RbCuWTe4 in I-4 | r2SCAN+rVV10 | mass per unit volume: 6.05 g/cm³ | cohesive energy E_c: 3.65 eV/atom
LiMg7Hg7TcSe8S8 in Pm | r2SCAN+rVV10 | G: 15 GPa | E: 42 GPa
AuVO4 in Imma | HSE06 hybrid DFT | theoretical smallest valence-to-conduction band separation at the same k-point: 0.74 eV
Sr4ON2 in P2/m, (111) face | r2SCAN meta-GGA | surface formation energy: 0.43 J/m²
half-Heusler ZrIrAs | r2SCAN meta-GGA | mass per unit volume: 10.38 g/cm³ | ΔE vs. competing phases: -47 meV/atom | cohesive energy E_c: 6.28 eV/atom
Ni7Nb16VO48 in C2 | r2SCAN+U | E_form: -2.68 eV/atom
Bi2O2Se in I4/mmm, neutral Bi vacancy, Bi-rich | r2SCAN meta-GGA | defect formation enthalpy ΔH_f: 3.56 eV
Ba3WO6 in P21/c | r2SCAN meta-GGA | net magnetization: 0.00 Bohr magnetons per atom
Zr2ON2 in C2/c, (20-1) surface | DFT (PBEsol) | surface formation energy: 1.47 J/m²
BaZnO2 in P3121, (11-22) face | DFT (PBEsol) | surface formation energy: 0.86 J/m²
Mg32CrV7O40 in P4/m | r2SCAN+U | bulk modulus K: 170 GPa
MnFe4Co6Si in C2/m | r2SCAN meta-GGA | G: 122 GPa | E: 307 GPa
Cs8PdI6 in I4/mmm | r2SCAN+rVV10 | atomic volume: 48.9 Å³ per atom
MoO3 in P213 | r2SCAN+U | atomic volume: 17.2 Å³ per atom [expt.: MoO3 (Pnma): volume 12.69 Å³/atom (diffraction)]
CsIr(SO4)2 in R-3 | HSE06 hybrid DFT | theoretical smallest valence-to-conduction band separation at the same k-point: 4.38 eV | theoretical electronic band gap E_g with SOC included: 4.29 eV | mass per unit volume: 4.69 g/cm³ | ΔE vs. competing phases: -29 meV/atom
La2TbAu2As4 in Cm | r2SCAN meta-GGA | E_form: -1.18 eV/atom